We ran r2SCAN+D3(BJ) on TlSnSe3 (space group P-31m) (remark: without LO-TO splitting) and found that its highest-frequency Γ mode without LO–TO splitting is 237 cm-1.
We ran mBEEF on delta-Al3Ni2 and found that its volume per atom is 13.4 Å³ per atom.
We ran PBEsol on Sr2ScTaO6 (space group I4/m) and found that its static dielectric constant ε_0 is 38.1.
We ran r2SCAN on YCu2Sn (space group Fm-3m) and found that its total EPC strength λ is 0.358 and its electronic mean free path at T = 300 K is 10.07 nm.
We ran LDA on HgZn4Se4Te (space group Imm2) and found that its formation enthalpy is -0.52 eV atom⁻¹.
We ran rigid-ion Morse (force field) on MgCaO2 (space group R-3m) (-2.4% biaxial strain parallel to (0001)) and found that its volume per atom is 11.2 Å³ per atom.
When PbTi2SnO6 (space group Amm2) is calculated with LDA (remark: doubtful: it relaxed to a cell whose proportions differ from the given one's by over 8%), the lowest q = 0 optical phonon frequency ν_opt (minus sign if imaginary) is 58.57 cm-1.
We ran rev-vdW-DF2 on ordered AlP0.75As0.25 (space group P3m1) (remark: without LO-TO splitting) and found that its highest-frequency Γ mode without LO–TO splitting is 450 cm-1.
When Ag2WTe4 (space group I-42m) is calculated with HSE06, the computed band gap is 0.98 eV.
When bcc lithium metal (ε_[001] = +1.2%, uniaxial) is calculated with PET-OMAD-S (machine-learned potential), the volume per atom is 20.3 Å³ per atom. Experimentally, unstrained Li (Im-3m) has a volume of 21.61 Å³/atom (293 K, diffraction).
When Zr2Nb (space group Cmcm) is calculated with HSE06, the volume per atom is 21.4 Å³ per atom.
We ran r2SCAN+D3(BJ) on Ba3Sr3B2P2O6 (space group P-6m2) and found that its volume per atom is 20.5 Å³ per atom.
We ran r2SCAN on CdAs2 (space group I4122) (-3% biaxial strain in the (110) plane) and found that its ΔE vs. the undeformed cell is 16.45 meV per atom and its mean in-plane stress σ_∥ (positive = tensile) is -3.641 GPa.
We ran PBEsol on La2TeSeH2 (space group P-6m2) and found that its volume per atom is 20.5 Å³ per atom.
We ran PBEsol on Sc2TiGaO (space group P4/mmm) and found that its net magnetic moment μ is 0.03 μ_B/atom.
We ran LDA on CaF2 (space group Fm-3m) (+3% biaxial strain in the (110) plane, other dimensions held) and found that its ΔE vs. the undeformed cell is 15.24 meV per atom and its mean in-plane stress σ_∥ (positive = tensile) is 5.849 GPa.
When LaGe5 (space group Immm) ((100) in-plane biaxial strain of +2.25%, no out-of-plane cell relaxation) is calculated with PET-OMat-S (machine-learned potential), the lowest q = 0 optical phonon frequency ν_opt (minus sign if imaginary) is 53.79 cm-1.
When In4GeP2S (space group I-42m) is calculated with r2SCAN (remark: without LO-TO splitting), the highest-frequency Γ mode without LO–TO splitting is 316 cm-1.
We ran PET-OMat-S (machine-learned potential) on MoAgNi2 (space group I4/mmm) and found that its volume per atom is 13.5 Å³ per atom.
We ran r2SCAN on SrZn2O3 (space group Immm) and found that its cell parameter a is 3.329 Å, its unit-cell edge length b is 4.269 Å, its lattice constant c is 10.46 Å, its D_calc is 5.953 g/cm3 and its average nearest-neighbor distance ⟨d_NN⟩ is 2.108 Å.
When Mg5InGa (space group P4/mmm) is calculated with PBEsol, the computed band gap is 0.00 eV.
When CdHgZn5S7 (space group R3m) is calculated with r2SCAN, the volume per atom is 21.2 Å³ per atom.
When Ag9Li (space group P4/mmm) is calculated with MACE-MPA-0 (machine-learned potential), the volume per atom is 17.7 Å³ per atom.
We ran DD-PBE0 on Al5P2AsN2 (space group I-4m2) (under 3 GPa pressure) and found that its computed lowest direct band-gap energy E_dir is 2.552 eV.